| Compound | Space group | Theory | Result | experimental value |
|---|---|---|---|---|
| AlLu | Cmcm | GGA-PBE | volumetric mass density 7.41 g/cm3; formation energy with respect to competing phases 28 meV per atom; atomization energy per atom 4.17 eV/atom; density of states at the Fermi energy 1.10 per eV per atom | - |
| Ni4CoZr | F-43m | r²SCAN | cell volume per atom 12.4 Å^3/atom | - |
| InEuBS4 | I-4 | r2SCAN+U, with Eu²⁺ and U = 5 eV | lowest-lying empty 4f level position calculated with r2SCAN + Hubbard U 10.4 eV; position of the highest occupied 4f level (r2SCAN+U) 0.0 eV | - |
| CoKO2 | P4/nmm | r2SCAN+U+rVV10 | volumetric mass density 3.84 g/cm3; formation energy with respect to competing phases -34 meV per atom | density = 3.65 g/cm³ (tetragonal, powder, directly measured, not X-ray density) |
| Ba2OsH6 | Fm-3m | GGA-PBE | formation energy per atom -0.54 eV/atom | - |
| YNi2 | P6/mmm | GGA-PBE | volumetric mass density 6.57 g/cm3; atomization energy per atom 4.96 eV/atom; density of states at the Fermi energy 0.90 per eV per atom | - |
| GdNaCs2P2 | Ibam | r²SCAN | net magnetization 1.17 Bohr magnetons per atom | - |
| Mg3Pd4Au3Sn2 | P-3m1 | r²SCAN | volumetric mass density 10.79 g/cm3; atomization energy per atom 3.75 eV/atom; density of states at the Fermi energy 0.32 per eV per atom | - |
| antiperovskite ZnNi3C | - | GGA-PBE | volumetric mass density 7.85 g/cm3; formation energy with respect to competing phases 43 meV per atom; atomization energy per atom 4.71 eV/atom; density of states at the Fermi energy 0.98 per eV per atom | - |
| Mg3IBr5 | P31m | r2SCAN+rVV10 | volumetric mass density 3.94 g/cm3; formation energy with respect to competing phases 9 meV per atom; atomization energy per atom 3.21 eV/atom | - |
| MnO2 | I41/amd | r²SCAN | site magnetic moment (max.) 2.41 Bohr magnetons; saturation magnetisation μ_0M_s 0.00 T; lowest energy among non-FM spin configurations, referenced to FM -54 meV per magnetic atom | MnO2 (P42/mnm): ordered moment = 2.34 μB (for Mn) |
| Mo2EuSi2B4 | Immm | GGA-PBE | volumetric mass density 6.53 g/cm3; formation energy with respect to competing phases 248 meV per atom; atomization energy per atom 5.67 eV/atom; density of states at the Fermi energy 0.51 per eV per atom | - |
| Au2RbBr7 | P1 | r2SCAN+rVV10 | cell volume per atom 31.2 Å^3/atom | - |
| Mo2CrCsO8 | P-3m1 | r²SCAN | theoretical band gap 2.46 eV | - |
| Na2Li4Si2O7 | C2 | r²SCAN | net magnetization 0.00 Bohr magnetons per atom | - |
| KRuF6 | R-3m | r²SCAN | site magnetic moment (max.) 1.62 Bohr magnetons; saturation magnetisation μ_0M_s 0.00 T; lowest energy among non-FM spin configurations, referenced to FM -3 meV per magnetic atom | - |
| Fe2Mg2O5 | Cmcm | r2SCAN+rVV10 | cell volume per atom 9.6 Å^3/atom | - |
| Hf2Mg2Li3B2 | P-6m2 | r²SCAN | volumetric mass density 4.58 g/cm3; formation energy with respect to competing phases 40 meV per atom; atomization energy per atom 4.03 eV/atom; density of states at the Fermi energy 0.36 per eV per atom | - |
| HfAsO4Cl | P4/n | r²SCAN | volumetric mass density 5.02 g/cm3; formation energy with respect to competing phases 33 meV per atom; atomization energy per atom 5.37 eV/atom | - |
| Cd3Tl2Se4 | Ibam | r2SCAN+rVV10 | cell volume per atom 28.3 Å^3/atom | - |
| RhCaGe | P4/nmm | r²SCAN | cell volume per atom 20.2 Å^3/atom | - |
| rubidium hexafluorohafnate | P-3m1 | r²SCAN | rubidium p-band centre (occupied states only) -6.25 eV; p-band separation ΔE = E_bottom(F p) − E_top(Rb p) 3.85 eV | - |
| rubidium ferrite | Ima2 | r2SCAN+U | volumetric mass density 4.22 g/cm3; formation energy with respect to competing phases 11 meV per atom | - |
| Gd2LuScS6 | P21/c | r²SCAN | volumetric mass density 5.42 g/cm3; formation energy with respect to competing phases 9 meV per atom; atomization energy per atom 5.72 eV/atom | - |
| ZnCuScEr | P4/nmm | GGA-PBEsol | formation energy per atom -0.30 eV/atom | - |
| WLiKCl6 | Pmmm | r2SCAN+U | cell volume per atom 28.0 Å^3/atom | - |
| MnAgF3 | I4/mcm | r2SCAN+U | volumetric mass density 5.43 g/cm3 | - |
| Cs4PdIBr | I212121 | r2SCAN+rVV10 | net magnetization 0.00 Bohr magnetons per atom | - |
| RaBa2Cl6 | P-6 | r2SCAN0 | net magnetization 0.00 Bohr magnetons per atom | - |
| In4Eu | C2/m | r²SCAN | net magnetization 0.00 Bohr magnetons per atom | - |
| Au2Pt2U | I4/mmm | r²SCAN | site magnetic moment (max.) 1.83 Bohr magnetons; saturation magnetisation μ_0M_s 0.00 T; absolute value of the spin polarization at E_F 0.0 %; lowest energy among non-FM spin configurations, referenced to FM -50 meV per magnetic atom | - |
| RhCs3O3 | P-1 | r²SCAN | formation energy per atom -1.22 eV/atom | - |